Simulation summary

compound, space group, lab value, theory, K_0 [GPa]
monoclinic CuV5O12, C2, -, r2SCAN+U, 72
tetragonal Mn2Ni5Ge, P4/mmm, -, r2SCAN, 177
rhombohedral CdCN2, R-3m, -, r2SCAN+rVV10, 103
tetragonal Hg4CdSe4S, I-4m2, -, r2SCAN+rVV10, 54
PrNi2Ga3, Cmcm, -, r2SCAN, 114
monoclinic Pb5Cu10Hg3Zn2S20, C2, -, r2SCAN, 67
hexagonal NdNi6Ge4, P-6m2, -, LDA, 179
orthorhombic Sc2ZnN, Cmcm, -, PBEsol, 115
tetragonal PbTiO4, P4/n, -, r2SCAN+rVV10, 86
monoclinic Y8C3O2, C2/m, -, LDA, 92
tetragonal HfTi3Sb2, I4mm, -, r2SCAN, 123
Sc2SiSe, Cmcm, -, r2SCAN+rVV10, 96
rhombohedral AuScS2, R-3m, -, r2SCAN, 71
monoclinic BaCuS3, P21, -, r2SCAN, 44
hexagonal Sc2BiTe, P63/mmc, -, r2SCAN, 66
tetragonal Ba2V5O9, P4/mmm, -, PBEsol, 207
monoclinic CuNbO3, C2/m, -, r2SCAN, 52
orthorhombic PrNiGe, Pnma, -, r2SCAN, 70
trigonal NaGeSbTe3, P3m1, -, r2SCAN, 34
triclinic Sc(NH3)Cl3, P-1, -, r2SCAN, 12
Ba3Zn6Si4TeO20, C2/m, -, r2SCAN, 110
1T-MoS2, -, "MoS2 (P63/mmc): bulk modulus = 53.4 GPa (powder, energy-dispersive synchrotron XRD in a diamond anvil cell)", r2SCAN+D4, 49
orthorhombic Bi2TeS2, Pnma, -, r2SCAN+rVV10, 22
Ca2BeN2, P21/c, -, r2SCAN, 60
Zr2InC MAX phase, P63/mmc, "bulk modulus = 127 GPa (211 MAX phase, hexagonal, powder, high-pressure XRD in DAC)", r2SCAN+rVV10, 130
Au2Sn3, P63/mmc, -, r2SCAN+rVV10, 84
rhombohedral Hf2Mo2C3, R-3m, -, r2SCAN, 264
hexagonal SrGe3, P63/mmc, -, r2SCAN, 36
rhombohedral RbGdO2, R-3m, -, r2SCAN, 83
tetragonal CeMgGa3, I-4m2, -, r2SCAN+rVV10, 68
orthorhombic VAu5, Cmmm, -, r2SCAN, 147
Sr24Hf3WO32, P4/mmm, -, r2SCAN, 94